First-principles data

| compound | space group | case | theory | volume [A^3/atom] | experimental value |
|---|---|---|---|---|---|
| NiPt | P3m1, No. 156 | NM calculation | DFT-PBE | 13.5 | - |
| CuZn2O3 | C2 | - | SevenNet-l3i5 (machine-learned potential) | 12.2 | - |
| kalsilite KAlSiO4 | P31c, No. 159 | - | MACE-MPA-0 (machine-learned potential) | 15.0 | volume 14.32 Å³/atom (diffraction) |
| In2SiF6 | Fm-3m, No. 225 | - | DFT-PBEsol | 16.4 | - |
| LiTiWO5 | Amm2, No. 38 | - | CHGNet 0.3.0 (machine-learned potential) | 12.1 | - |
| TiHf2NbO8 | Cmmm, No. 65 | +0.8% (001) biaxial strain | DFT-PBEsol | 11.9 | - |
| AlB2-type ZrB2 | - | -3.6% (0001) biaxial strain | rSCAN | 9.7 | unstrained ZrB2 (P6/mmm): volume 10.18 Å³/atom (diffraction) |
| rock-salt PbTe | Fm-3m | +2.4% uniaxial strain along [001] | DFT-PBEsol | 34.1 | unstrained PbTe (Fm-3m): volume 33.61 Å³/atom (298 K, diffraction) |
| SrAl2PbO6 | P4/mmm, No. 123 | - | DFT-r2SCAN | 10.7 | - |
| ZrNiH2 | Cmmm, No. 65 | - | PET-OMat-S (machine-learned potential) | 8.9 | - |
| 3C-SiC | - | +0.5% (001) biaxial strain | DFT-PBEsol | 10.4 | unstrained SiC (F-43m): volume 10.35 Å³/atom (diffraction) |
| PtAuNiAl | Pmmm | at 9 GPa | DFT (LDA) | 13.1 | - |
| Ge2Sb2O5 | P-3m1, No. 164 | - | r²SCAN+rVV10 | 14.4 | - |
| ScAlBi2 | R-3m, No. 166 | - | PET-OMAD-S (machine-learned potential) | 26.0 | - |
| InTe | Pnnm | - | DFT (LDA) | 29.5 | InTe (Fm-3m): volume 29.22 Å³/atom (diffraction) |
| Na4AuFeO5 | Cmcm | - | PBE+U | 13.7 | - |
| SnZnSi2O6 | C2/c | +0.75% biaxial strain in the (100) plane | DFT-r2SCAN | 13.4 | - |
| In3GaAl2N6 | Cm, No. 8 | +1.2% (001) biaxial strain | MACE-MPA-0 (machine-learned potential) | 13.5 | - |
| half-Heusler HfNiSi | - | -2.25% (001) biaxial strain | DFT-PBE | 15.7 | - |
| Rb2Ag2SiGeO6 | C2, No. 5 | - | DFT-r2SCAN | 16.1 | - |
| Ge2ZrSiO6 | P4/mmm, No. 123 | - | SevenNet-0 (machine-learned potential) | 12.2 | - |
| SnSi5Ge6 | P-4m2, No. 115 | - | DFT-PBE | 23.1 | - |
| Al2B2N3P | Pmm2, No. 25 | pressurized to 2 GPa | rev-vdW-DF2 | 11.9 | - |
| Si | Ia-3 | - | DFT-PBEsol | 18.0 | volume 18.26 Å³/atom (diffraction) |